Calculations on KNaPuCl6 (Cm) with HSE yield a calculated E_gap of 3.20 eV.

Calculations on Li2TaBiO6 (R3) (strained +4.5% in shear between [0001] and [11-20]) with DD-RSH-CAM yield a calculated E_g (direct) of 3.886 eV and a median photon energy hν for optical transitions of 8.524 eV.

With PET-OMat-S (machine-learned potential), we obtain for Co2Cu3 (R-3m) an atomic volume of 11.4 Å³/atom.

With LAK, we obtain for Mo2Au (I4/mmm) a calculated E_gap of 0.00 eV.

With HISS, we obtain for Pt4NiAl2Co3 (Amm2) a density of states within about 0.2 eV of the Fermi energy of 0.184 states/eV per atom, a spin polarisation near the Fermi level of -5.25 % and a maximum spin magnetic moment on a single atom of 2.401 μB.

Calculations on SnTe2 (Pa-3) (+1.5% biaxial strain in the (111) plane) with r²SCAN+SOC (remark: doubtful) yield a density of states within about 0.4 eV of the Fermi energy of 0.469 states/eV per atom.

Calculations on NaAc2FeO6 (Fm-3m) with HSE (remark: not the ground state) yield a magnetization M of 0.30 Bohr magnetons per atom.

With r²SCAN, we obtain for V3Mo4 (I4/mmm) a unit cell dimension a of 3.077 Å, a length of lattice vector c of 21.51 Å, a mass density of 8.751 g/cc, a mean nearest-neighbor separation of 2.658 Å, a shortest V–neighbor distance in the first coordination shell of 2.650 Å and a largest V–ligand distance in the first coordination shell of 2.673 Å.

Calculations on LaTa2Fe3 (P4/mmm) (ferromagnetic) with GGA-PBEsol yield a unit cell dimension a of 3.035 Å, a length of lattice vector c of 10.16 Å, a mass density of 11.86 g/cc and a mean nearest-neighbor separation of 2.611 Å.

Calculations on Si2H2Cl4 (P2_1/c) with HSE yield a calculated E_gap of 5.79 eV.

With r²SCAN, we obtain for PbNi2F6 (P-31m) an atomic volume of 14.1 Å³/atom.

With r²SCAN, we obtain for H4Hg2N2BrCl (Pmm2) a hole effective mass (harmonic mean over directions) of 0.852 m_e.

Calculations on LaBiIn2O6 (Pmn2_1) (ε_biax = -1% in the (010) plane) with GGA-PBEsol yield a strong-absorption onset (α = 10 μm⁻¹) of 3.352 eV, a R at 589 nm of 19.50 %, a refractive index at 589 nm of 2.581, an imaginary part of the refractive index at 589 nm of 0.000, a refractive index at 193 nm of 2.016 and an imaginary part of the refractive index at 193 nm of 1.475.

With r²SCAN, we obtain for Ti2Sn (P6_3/mmc) (strained +1.2% in shear between [1-100] and [0001]) a mean nearest-neighbor separation of 2.757 Å, a shortest Ti–neighbor distance in the first coordination shell of 2.731 Å and a largest Ti–ligand distance in the first coordination shell of 3.086 Å.

Calculations on U2Fe2Sn (P4/mbm) with r²SCAN (remark: doubtful: it includes the strain energy of another functional's geometry) yield a formation energy from the elements of 0.08 eV/atom.

Calculations on C7H9NO2Se (P1) (ε_[001] = +2.4%, uniaxial) with HSE06+D3 yield an atomic volume of 10.1 Å³/atom.

With HSE12s+SOC, we obtain for Hf3Zr3PtLi (R3) a calculated E_gap of 0.00 eV.

Calculations on AgCuInGaSe4 (I-4) (ε_biax = +1% in the (100) plane) with r²SCAN0 yield a calculated E_gap of 1.91 eV.

In the lab, ZnTe (F-43m) shows a formation enthalpy of -28.1 kcal/mol (298 K). With GGA-PBEsol, we obtain for ZnTe (P6_422) a formation energy from the elements of -0.27 eV/atom.

With HSE, we obtain for LuZrSi2 (Amm2) a bulk modulus K of 124 GPa.

With PBEsol+SOC, we obtain for LuCo (R-3m) a magnetization M of 0.31 Bohr magnetons per atom.

With LAK, we obtain for ScAl2Ga2N5 (I-4m2) (ε_biax = +1% in the (001) plane) a calculated E_gap of 3.31 eV.

Calculations on PbZn3Se4 (R3m) with r²SCAN yield a hole effective mass (harmonic mean over directions) of 0.516 m_e.

With GGA-PBEsol, we obtain for CsRbK2Pt2Te4 (C2) a calculated E_g (direct) of 1.224 eV.

Calculations on Mg2MnIBr5 (Cm) ((110)-layered antiferromagnetic order) with r²SCAN yield a maximum spin magnetic moment on a single atom of 4.594 μB.

Calculations on Cu3ZnAl2 (Immm) with LDA yield a density of states within about 0.4 eV of the Fermi energy of 0.196 states/eV per atom.

Calculations on Mn3Co4Al (Cmmm) (+1.5% biaxial strain in the (001) plane) with PBEsol+DMFT yield a max. long-lived d moment (PM state) of 3.199 μB and a largest instantaneous d-electron local moment of 3.434 μB.

With GGA-PBEsol, we obtain for Ag2GeSiTe4 (Fmm2) a density of states within about 0.2 eV of the Fermi energy of 0.060 states/eV per atom.

Measurements on SrTiO3 (Pm-3m) find a band gap of 3.2 eV (powder, photoelectrochemical photocurrent spectrum). Calculations on cubic SrTiO3 (Pm-3m) with GGA-PBEsol yield a calculated E_gap of 1.81 eV.

With r²SCAN, we obtain for Na4In4As3P (P1) an atomic volume of 26.5 Å³/atom.

Calculations on C6Cl4O2 (P2_1/c) (+1.5% equibiaxial strain in (001), other strain components zero) with r²SCAN+D3(BJ) (remark: doubtful) yield a hole effective mass (harmonic mean over directions) of 2.883 m_e.

With HSE, we obtain for MAX-phase Zr2InN (ε_biax = +0.8% in the (0001) plane) an atomic volume of 17.5 Å³/atom.